{"formula": "Ca2MgAg4In3", "sg": "P-4m2", "xc": "HSEsol", "volume [Å³ per atom]": 23}
{"formula": "rhombohedral PtGa", "sg": "#166", "xc": "DFT-LDA", "volume [Å³ per atom]": 17}
{"formula": "monoclinic Ca5S4Se", "sg": "#12", "xc": "HSE06 hybrid DFT", "volume [Å³ per atom]": 24}
{"formula": "Si2C3", "sg": "Imma", "xc": "HSE06+D3(BJ)", "volume [Å³ per atom]": 10}
{"formula": "α-cristobalite SiO2", "sg": "P41212", "observed": "volume 14.40 Å³/atom (338 K, diffraction)", "xc": "HSE06 hybrid DFT", "volume [Å³ per atom]": 15}
{"formula": "MgCoNi3O8", "sg": "R-3m", "xc": "HSE06 hybrid DFT", "volume [Å³ per atom]": 10}
{"formula": "FeCoGa", "sg": "P63/mmc", "xc": "r2SCAN meta-GGA", "volume [Å³ per atom]": 12}
{"formula": "Y2ScGaN4", "sg": "Cmmm", "xc": "HSE06 hybrid DFT", "volume [Å³ per atom]": 13}
{"formula": "orthorhombic Ag3PtCu2Al10", "sg": "#38", "xc": "GGA-PBEsol", "volume [Å³ per atom]": 15}
{"formula": "cubic NaCdF3", "sg": "#221", "xc": "PBEsol+D3(BJ)", "volume [Å³ per atom]": 16}
{"formula": "B3N2As", "sg": "R32", "case": "-2.25% biaxial strain in the (0001) plane", "xc": "r2SCAN+rVV10", "volume [Å³ per atom]": 13}
{"formula": "rhombohedral Cd4SnSe5", "sg": "#166", "xc": "r2SCAN meta-GGA", "volume [Å³ per atom]": 24}
{"formula": "cubic BaVO3", "sg": "#221", "case": "+3% uniaxial strain along [111]", "xc": "WC", "volume [Å³ per atom]": 12}
{"formula": "Li14P2N6O3", "sg": "P-3", "case": "+1.2% biaxial strain in the (0001) plane", "xc": "r2SCAN meta-GGA", "volume [Å³ per atom]": 9}
{"formula": "tetragonal Hf5MoCo4", "sg": "#123", "xc": "PET-OMat-S (machine-learned potential)", "volume [Å³ per atom]": 16}
{"formula": "monoclinic Pb5Si4C3", "sg": "#6", "case": "at 1 GPa", "xc": "GGA-PBEsol", "volume [Å³ per atom]": 22}